Computed values

| formula | space group | system | theory | remark | result | experiment |
|---|---|---|---|---|---|---|
| ZrGeO₄ | I4̄m2, tetragonal | - | PBEsol+U | without LO-TO splitting | highest zone-center phonon 718 cm-1 | ZrGeO4 (I41/a): highest zone-centre phonon 802 cm⁻¹ (powder, Raman spectroscopy) |
| TiSn3S7Te | R3m | - | PET-MAD-S 1.6 (machine-learned potential) | - | formation energy -0.70 eV/atom | - |
| Ga₂S₂Se | P3̄m1, trigonal | at a pressure of 4 GPa | DFT-r2SCAN | - | computed band gap 0.00 eV | - |
| SiSn | C222, orthorhombic | - | MACE-MPA-0 (machine-learned potential) | - | formation energy 0.30 eV/atom | - |
| GeSi7 | P-43m | - | optB88-vdW | - | volume 20.8 Å³/atom | - |
| BaPbZr₂O₆ | Amm2, orthorhombic | - | DFT-PBE | - | lattice constant a 8.395 Å; lattice constant b 5.938 Å; lattice constant c 6.015 Å; density 6.901 g/cm³; mean distance to the nearest neighbour 2.174 Å | - |
| Lu₂AlAs₃ | P6̄m2, hexagonal | - | PET-OMat-S (machine-learned potential) | - | elastic constant C11 120.5 GPa; elastic constant C12 42.68 GPa; elastic constant C13 41.35 GPa; elastic constant C33 162.1 GPa; elastic constant C44 -212.7 GPa | - |
| orthorhombic SiSe₂ | - | biaxially strained by +1.5% in the (100) plane | r2SCAN+D3(BJ) | - | strain normal to the (100) plane -1.059 % | - |
| ThO₂ | Fm3̄m, cubic | - | PBEsol+D3(BJ)-ATM | - | volume 14.1 Å³/atom | volume 14.57 Å³/atom (diffraction) |
| WMoSe₂Te₂ | P6̄m2, hexagonal | biaxially strained by +1.2% in the (0001) plane | DFT (LDA) | - | energy relative to the unstrained cell 3.821 meV/atom; mean in-plane stress, positive in tension 2.349 GPa | - |
| HfZr₃O₈ | Pmm2, orthorhombic | +3% equibiaxial strain in (010), other strain components zero | PET-OMat-S (machine-learned potential) | without LO-TO splitting | highest zone-center phonon 674 cm-1 | - |
| Sr₂TiLaO₆ | Fm3̄m, cubic | - | revPBE | - | density of states within about 0.2 eV of the Fermi level 0.766 states/eV per atom | - |
| B2 IrAl | Pm3̄m, cubic | - | DFT (LDA) | without LO-TO splitting | highest zone-center phonon 296 cm-1 | - |
| HfTi₂VSe₈ | P2, monoclinic | - | AM05 | - | density of states within about 0.4 eV of the Fermi level 0.431 states/eV per atom; spin polarisation near the Fermi level 54.37 %; largest spin moment on one atom 0.992 μB | - |
| Fe₄Co₃Pt | Cmmm, orthorhombic | - | DFT-PBE | - | density 10.08 g/cm³; mean distance to the nearest neighbour 2.483 Å; lattice constant a 5.879 Å; lattice constant b 11.62 Å; lattice constant c 2.871 Å; mean distance from the Pt site to its 14 nearest neighbours 2.734 Å | - |
| wurtzite GaN | P63mc | +1.2% biaxial strain in the (0001) plane | DFT-PBE | - | energy relative to the unstrained cell 3.997 meV/atom; mean in-plane stress, positive in tension 4.562 GPa | - |
| HfTa₃NbC₅ | I4mm, tetragonal | biaxially strained by -1.5% in the (100) plane | SevenNet-l3i5 (machine-learned potential) | - | volume 11.3 Å³/atom | - |
| Zn2SSe | P-4m2 | - | DFT-PBEsol | doubtful: it includes the strain energy of another functional's geometry | energy relative to the R3m order -2.732 meV/atom | - |
| CsTiBr₃ | P6₃/mmc, hexagonal | - | DFT-PBEsol | - | lattice constant a 7.700 Å; lattice constant c 5.811 Å; density 4.680 g/cm³; mean distance to the nearest neighbour 2.842 Å | a = 7.64, c = 6.16 Å (hexagonal) |
| SnGe₃O₈ | C2, monoclinic | - | SevenNet-0 (machine-learned potential) | - | volume 16.6 Å³/atom | - |
| HfGeO4 | Pmn21 | - | AM05 | - | computed smallest direct gap 2.091 eV | - |
| FeNbAs₂Cl₂ | P6̄m2, hexagonal | +2% equibiaxial strain in (0001), other strain components zero | PBE+D3(BJ) | - | magnetic moment 0.06 μB/atom | - |
| HfTiO₄ | C2, monoclinic | biaxially strained by -1% in the (001) plane | B3LYP | - | computed band gap 4.22 eV | HfTiO4 (orthorhombic, Pbcn): optical gap 3.42 eV (film, annealed, indirect allowed transition, XPS Hf:Ti 0.38:0.62, optical absorption) |
| TiSe | P6₃/mmc, hexagonal | - | SevenNet-l3i5 (machine-learned potential) | - | lowest optical phonon at the zone centre (negative if imaginary) 152.0 cm⁻¹ | - |